compound & space group & case & functional & remark & result & observed \\
\hline
monoclinic ReV2NbZr2 & No. 12 & (010)-plane biaxial strain: +3% & PBEsol & - & volume 17.5 Å³ per atom & - \\
SiC & P-6m2 & -2% uniaxial strain along [1-100] & GFN1-xTB (tight binding) & without LO-TO splitting & highest zone-center phonon frequency 920 cm⁻¹ & unstrained SiC (3-layer polytype, F-43m): highest zone-centre phonon = 795 cm⁻¹ (Raman) \\